Computed values

At the PBE level, BaCoFeAs2 (I-4m2) (+1% biaxial strain in the (001) plane) shows an average volume per atom of 20.0 Å³ per atom.

At the PET-OMat-S (machine-learned potential) level, Ge₂Ga₂Te₅ (Cm, monoclinic) shows an average volume per atom of 29.3 Å³ per atom.

According to PBE+D3(BJ), Ta₃VSe₈ (P3m1, trigonal) has an average volume per atom of 20.5 Å³ per atom.

At the PBE level, Pb₃Cd₂S₄Se (R3m, rhombohedral) shows an average volume per atom of 25.0 Å³ per atom.

According to PBE, Cs2SrV4O12 (P4/mmm) has an average volume per atom of 19.1 Å³ per atom. Experimentally, it has a volume of 18.41 Å³/atom (diffraction).

At the PBE+D3(BJ) level, Sn₂S₂SeTe (P3m1, trigonal) shows an average volume per atom of 25.0 Å³ per atom.

At the PBE+D3(BJ) level, TaSe₂ (P6₃/mmc, hexagonal) shows an average volume per atom of 21.5 Å³ per atom. Experiment gives TaSe2 (P63/mmc) a volume of 21.58 Å³/atom (diffraction).

According to MACE-MPA-0 (machine-learned potential), Ta₆CAsN₄ (Pm, monoclinic) (+3% uniaxial deformation along [100]) has an average volume per atom of 12.8 Å³ per atom.

At the PBEsol level, FeAl (Pm-3m, cubic) (-1% uniaxial deformation along [001]) shows an average volume per atom of 11.5 Å³ per atom. Experimentally, unstrained FeAl (Pm-3m) has a volume of 12.32 Å³/atom (diffraction).

At the PET-MAD-S 1.6 (machine-learned potential) level, CuPt-ordered GaAlAs₂ ((0001)-plane biaxial strain: +2%) shows an average volume per atom of 23.6 Å³ per atom.

According to PBE, SnSi₃Ge₄ (P-43m, cubic) has an average volume per atom of 23.8 Å³ per atom.

According to PET-MAD-S 1.6 (machine-learned potential), Cd₄S₃Te (P3m1, trigonal) has an average volume per atom of 27.5 Å³ per atom.